Within HSE06, ordered Sc₀.₅Ga₀.₅N (P2/m) ((100) plane strained biaxially by -1.2%) (remark: without LO-TO splitting) is found to have a top zone-centre optical mode of 738 cm⁻¹. Within HSE06+BSE, Ca5B3O9F (Cm) is found to have a lowest direct exciton binding energy of 0.826 eV and an index of refraction n at a wavelength of 589 nm accounting for electron-hole attraction of 1.746. Mg2CdZn2S5 (I-4m2) (+3% biaxial strain in the (001) plane) was studied in HSE06, where its calculated minimum direct band gap equals 3.241 eV. Li₂AlO₂F (P-3m1) was studied in LDA, where its atomic volume equals 7.8 Å3/atom. Within r²SCAN, NbAgCo₂Ni₂ (Imm2) (remark: doubtful) is found to have a formation energy from the elements of 0.00 eV/atom. SrSc₃Zn₂ (P4/mmm) was studied in HSE06, where its N(E) within ~0.2 eV of E_F equals 0.916 states/eV per atom. Within r²SCAN, orthorhombic BaSi₂ (-3% [010] uniaxial strain) is found to have an atomic volume of 29.2 Å3/atom. When unstrained BaSi2 (Pnma) is measured, the volume is 29.03 Å³/atom (diffraction). InAl3P2Sb2 (Cm) (+2.25% shear strain between [010] and [001]) was studied in DSH, where its calculated minimum direct band gap equals 1.369 eV. Within LDA, Al₂Ge₂O₇ (C2/m) is found to have a CBM effective mass of 0.35 mₑ. Within r²SCAN, WGe2 (I4/mmm) (-1% biaxial strain in the (001) plane) is found to have an atomic volume of 14.8 Å3/atom. Within HSE06, Zn₅S₂SeTe₂ (R3m) (remark: without LO-TO splitting) is found to have a top zone-centre optical mode of 325 cm⁻¹. Within GW (G₀W₀@r2SCAN), PbZrO₃ (Ima2) is found to have a calculated bandgap of 2.40 eV.